Formula & Space group & System & Functional & Remark & Result & experiment \\
\hline
Ba2Au & R-3m & - & LAK & - & density of electronic states g(E) within roughly 0.2 eV on either side of the Fermi level 0.990 states/eV per atom; average electron speed at the Fermi level 3.614 10⁵ m/s & - \\
Lu3SnC & Pm-3m, #221 & at the lattice parameters of Sc3SnC & PBEsol+SOC & - & density of electronic states g(E) within roughly 0.2 eV on either side of the Fermi level 0.343 states/eV per atom & - \\
Pt4BP & P4/mmm, #123 & - & SCAN & - & density of electronic states g(E) within roughly 0.2 eV on either side of the Fermi level 0.283 states/eV per atom & - \\
CaMgAl & P-62m, #189 & - & rev-vdW-DF2 & doubtful & density of electronic states g(E) within roughly 0.2 eV on either side of the Fermi level 0.532 states/eV per atom & - \\
LaRhNiGa2 & I-4m2 & on the lattice of SrRhNiGa2 & rSCAN & - & density of electronic states g(E) within roughly 0.2 eV on either side of the Fermi level 0.642 states/eV per atom & - \\
FeIr2Cd3 & P4/mmm, #123 & - & BEEF-vdW & not the ground state & density of electronic states g(E) within roughly 0.2 eV on either side of the Fermi level 0.716 states/eV per atom; degree of spin polarisation around EF -54.62 %; largest local magnetic moment (spin contribution) 2.869 Bohr magnetons & - \\
HfSn3Zr4N2 & Fmmm, #69 & - & PBEsol & - & density of electronic states g(E) within roughly 0.2 eV on either side of the Fermi level 0.689 states/eV per atom & - \\
TiWVC3 & P3m1, #156 & +1% (10-10) biaxial strain, out-of-plane dimension fixed & PBEsol & - & density of electronic states g(E) within roughly 0.2 eV on either side of the Fermi level 0.480 states/eV per atom; energy relative to the unstrained structure 4.644 meV/atom; average in-plane stress (tensile positive) 7.513 GPa & - \\
PdNi2Al & P4/mmm, #123 & under uniaxial strain of -1.5% in the [001] direction, other dimensions fixed & WC & - & density of electronic states g(E) within roughly 0.2 eV on either side of the Fermi level 1.015 states/eV per atom; average electron speed at the Fermi level 2.460 10⁵ m/s; degree of spin polarisation around EF -20.09 %; largest local magnetic moment (spin contribution) 0.193 Bohr magnetons & - \\
Sc3Pt2Mg & P4/mmm, #123 & - & PBEsol & - & density of electronic states g(E) within roughly 0.2 eV on either side of the Fermi level 0.718 states/eV per atom; G_VRH 40.86 GPa; isotropic Young's modulus in the Voigt–Reuss–Hill (VRH) scheme 106.5 GPa; C11 148.2 GPa; C12 97.44 GPa; C13 64.06 GPa & - \\
Ba4As & Pm-3m & - & WC & - & density of electronic states g(E) within roughly 0.2 eV on either side of the Fermi level 1.298 states/eV per atom & - \\
Mg3SnS4 & P4/mmm, #123 & shear strain of +5.4% between the [100] and [001] directions & r2SCAN & - & density of electronic states g(E) within roughly 0.2 eV on either side of the Fermi level 0.018 states/eV per atom; energy relative to the unstrained structure 6.850 meV/atom; shear stress component 2.067 GPa & - \\
MnP-type NiSi & Pnma & -3% uniaxial strain along [001], other dimensions held & AM05 & - & density of electronic states g(E) within roughly 0.2 eV on either side of the Fermi level 0.224 states/eV per atom; energy relative to the unstrained structure 8.744 meV/atom; σ_uniaxial (tensile > 0) -8.039 GPa & - \\
NbCu2 & I4/mmm, #139 & at the lattice parameters of NbPt2 & WC & - & density of electronic states g(E) within roughly 0.2 eV on either side of the Fermi level 1.088 states/eV per atom; average electron speed at the Fermi level 2.759 10⁵ m/s & - \\
HfZrTiN2 & R3m, #160 & - & MS0 & - & density of electronic states g(E) within roughly 0.2 eV on either side of the Fermi level 0.326 states/eV per atom & - \\
CoPt & Pmma, #51 & - & PBEsol+SOC & - & density of electronic states g(E) within roughly 0.2 eV on either side of the Fermi level 1.070 states/eV per atom; largest local magnetic moment (spin contribution) 1.849 Bohr magnetons; maximum absolute local orbital moment 0.088 Bohr magnetons & CoPt (P4/mmm): ordered moment = 1.7 μB (for Co, on a powder) \\
Hf2ZnGa & Amm2, #38 & - & N12 & - & density of electronic states g(E) within roughly 0.2 eV on either side of the Fermi level 0.712 states/eV per atom; average electron speed at the Fermi level 4.233 10⁵ m/s & - \\
MgAuAgIn & F-43m, #216 & at the lattice parameters of MgIrAgIn & r2SCAN & - & density of electronic states g(E) within roughly 0.2 eV on either side of the Fermi level 0.196 states/eV per atom; average electron speed at the Fermi level 14.48 10⁵ m/s; direction-averaged ωp 7.964 eV; orientationally averaged ρλ figure of merit 11.56 10⁻¹⁶ Ω m² & - \\
CaScS2 & P4/mmm, #123 & at the lattice parameters of CaYS2 & TM & - & density of electronic states g(E) within roughly 0.2 eV on either side of the Fermi level 0.407 states/eV per atom; average electron speed at the Fermi level 5.536 10⁵ m/s & - \\
NbPd2Al & P4/mmm, #123 & at 6 GPa & PBEsol & - & density of electronic states g(E) within roughly 0.2 eV on either side of the Fermi level 0.572 states/eV per atom; average electron speed at the Fermi level 4.813 10⁵ m/s & - \\
Ti3C2 & P-3m1, #164 & - & PBEsol & - & density of electronic states g(E) within roughly 0.2 eV on either side of the Fermi level 0.607 states/eV per atom & - \\
Y2PdAg & P4/mmm, #123 & - & BEEF-vdW & - & density of electronic states g(E) within roughly 0.2 eV on either side of the Fermi level 0.815 states/eV per atom; average electron speed at the Fermi level 4.993 10⁵ m/s; direction-averaged ωp 5.325 eV; ħω_p,ab 5.380 eV; unscreened plasma frequency along c 5.213 eV; orientationally averaged ρλ figure of merit 9.690 10⁻¹⁶ Ω m² & - \\
MoPt2-type VPt2 & - & - & r²SCAN+rVV10 & - & density of electronic states g(E) within roughly 0.2 eV on either side of the Fermi level 0.642 states/eV per atom; average electron speed at the Fermi level 4.947 10⁵ m/s & - \\
La2AgIn3 & P3m1, #156 & - & HSE06 & - & density of electronic states g(E) within roughly 0.2 eV on either side of the Fermi level 0.136 states/eV per atom & - \\